Computed values

Compound; Space group; Case; Functional; Cell volume per atom [Å³/atom]; measured
C13H12N2O2; No. 2; -; r2SCAN+D3(BJ); 9; volume = 10.06 Å³/atom (298 K, diffraction)
TiNi2Ga; No. 123; -; PET-OMat-S (machine-learned potential); 13; TiNi2Ga (Fm-3m): volume = 12.71 Å³/atom (diffraction)
CoPd2Ni9; No. 139; I4/mmm order with 67% unlike pairs; MACE-MPA-0 (machine-learned potential); 12; -
LuAlO3; No. 160; -; rSCAN; 10; -
VTaO4; No. 13; -; HSE06 hybrid DFT; 11; -
NaSr2Ca2B3N6; No. 69; -; AM05; 14; -
CdGeN2; No. 122; -; DFT (PBEsol); 13; -
PTeSe3; P21/m; at 6 GPa; MS2; 21; -
YAgS2; C2/m; -; DFT (PBEsol); 22; -
LiFeI4; P2/m; spins alternating (001) planes; rev-vdW-DF2; 31; -
cubic Laves phase ScAl2; -; -; MACE-MPA-0 (machine-learned potential); 18; -
ZrGe; Pnma; at 8 GPa; DFT (PBEsol); 17; -